Computed values

## Ga$_{4}$P$_{2}$AsSb (No. 82), +1.6% (110) biaxial strain, out-of-plane dimension fixed
HSE06@PBE results
calculated lowest direct band-gap energy E$_{dir}$: 1.226 eV

## Cs3Rb3O2Br2 (Fmmm)
PBE0@PBE results
calculated lowest direct band-gap energy E$_{dir}$: 2.401 eV

## SrPbSn$_{2}$O$_{6}$ (No. 123)
HSE06@PBE results
calculated lowest direct band-gap energy E$_{dir}$: 3.641 eV

## SrPbTi2O6 (Fm-3m)
PBE results
calculated lowest direct band-gap energy E$_{dir}$: 2.005 eV

## In4GaP4As (Cm), +2% biaxial strain in the (001) plane
RPBE results
calculated lowest direct band-gap energy E$_{dir}$: 0.543 eV

## Rb$_{2}$S$_{3}$ (No. 36), keeping the Cs$_{2}$S$_{3}$ lattice
HSE06 results
calculated lowest direct band-gap energy E$_{dir}$: 2.468 eV

## Hf$_{2}$ZrSe$_{6}$ (No. 164), under biaxial strain of -0.8% in the (0001) plane
HSE06@PBE results
calculated lowest direct band-gap energy E$_{dir}$: 2.022 eV

## Ba$_{2}$ZrSnO$_{6}$ (No. 123), keeping the Pb$_{2}$ZrSnO$_{6}$ lattice
HSE06@PBE results
calculated lowest direct band-gap energy E$_{dir}$: 5.394 eV
expt.: unstrained BaZr0.5Sn0.5O3 (alloy, Pm-3m): band gap = 4.2 eV (UV-vis diffuse reflectance at room temperature)

## B$_{3}$Al$_{5}$N$_{8}$ (No. 6)
PBEsol results
calculated lowest direct band-gap energy E$_{dir}$: 3.792 eV

## WSSe (P-3m1), +2.4% uniaxial strain along [1-100]
optB88-vdW results
calculated lowest direct band-gap energy E$_{dir}$: 1.486 eV
expt.: WSSe (alloy, P63/mmc): optical gap = 1.77 eV (1 layer, micro-photoluminescence peak)

## Tl3SbS3 (R3m)
HSE06 results
calculated lowest direct band-gap energy E$_{dir}$: 1.676 eV

## zinc-blende GeC (F-43m), +3% biaxial strain in the (001) plane
GFN1-xTB (tight binding) results
calculated lowest direct band-gap energy E$_{dir}$: 2.450 eV